Computed values

- Ca₂BN₂ (C2/m): HSE06 theoretical band gap 0.7 eV
- Rb₅Lu(O₂)₄ (I4̄), start: r²SCAN: GW (G0W0@r2SCAN) theoretical band gap 5.5 eV
- CaCu₄P₂ (R3̄m): HSEsol theoretical band gap 0.0 eV
- RbAlGe₂O₆ (P3̄1m): HSE06 theoretical band gap 6.0 eV
- Ba₂Cu₃O₄Cl₂ (I4/mmm): HSE06 theoretical band gap 2.5 eV
- CaCd₂F₆ (Immm): HSE06 theoretical band gap 6.1 eV
- CuAlCl4 (P-42c): an optimally tuned hybrid with spin-orbit coupling theoretical band gap 6.2 eV [lab value: optical gap = 4.39 eV (powder, diffuse reflectance)]
- Tl2PbCdSe4 (C2): r2SCAN+rVV10 theoretical band gap 0.6 eV